Formula, Space group, Functional, R2SCAN gap with the coupling [eV], observed
3R beta-CuSCN, R3m, r2SCAN + SOC, 2.35, "band gap = 3.6 eV (beta, hexagonal (rhombohedral), powder, UV-visible absorption)"
Na2TlSbCl6, R3, r2SCAN + SOC, 3.20, -
LaCuSnS3, P21/m, r2SCAN + SOC, 1.67, -
C11H13ClN2O, P-1, r2SCAN + SOC, 3.27, -
CsRb2Np3O12, R-3m, r2SCAN + SOC, 0.81, -
Na3Bi2InS6, C2/m, r2SCAN + SOC, 1.57, -
C9H10N2O5, P-1, r2SCAN + SOC, 3.61, -
Ag2BeSnS4, I-42m, r2SCAN + SOC, 0.78, -
Tl5At2F3, C2/m, r2SCAN + SOC, 1.30, -
CsKMg2As2, P4mm, r2SCAN + SOC, 1.56, -
Na2CdSiS4, I-4, r2SCAN + SOC, 3.25, -
KTlPb2Cl8, P2/m, r2SCAN + SOC, 1.68, -
C4H11NO6P2, P-1, r2SCAN + SOC, 6.45, -
TlVCl6, R-3, r2SCAN + SOC, 0.93, -
C2H6O2S, Cmcm, r2SCAN + SOC, 6.92, -
CsLiAc2S4, Cmcm, r2SCAN + SOC, 2.55, -
C4H12Cl4N2Pt, Cmce, r2SCAN + SOC, 2.23, -
Ra2CdB6O12, R-3, r2SCAN + SOC, 4.93, -
NaAgZn2Br6, C2/c, r2SCAN + SOC, 2.67, -
Y2CuInTe4, Cmcm, r2SCAN + SOC, 0.46, -
CsLaMgI6, P312, r2SCAN + SOC, 3.30, -
CaMgRuH6, F-43m, r2SCAN + SOC, 3.04, -
KLaMo2O8, P-3m1, r2SCAN + SOC, 4.57, -
C9H10N2O4S, P21, r2SCAN + SOC, 3.85, -
RbKCdO2, I4mm, r2SCAN + SOC, 2.05, -
C10H8Cl2O3, Cc, r2SCAN + SOC, 2.99, -
Tc3Se4I, P21/c, r2SCAN + SOC, 0.87, -
V2O5, Pnma, r2SCAN + SOC, 2.90, V2O5 (phase not stated): optical gap = 2.2 eV (undoped)
YbCl2, Pbca, r2SCAN + SOC, 0.81, -
AgScSeS, R3m, r2SCAN + SOC, 1.24, -
Sr3Bi2Se6, R-3m, r2SCAN + SOC, 0.41, -
K2TlZn2F7, I4/mmm, r2SCAN + SOC, 4.65, -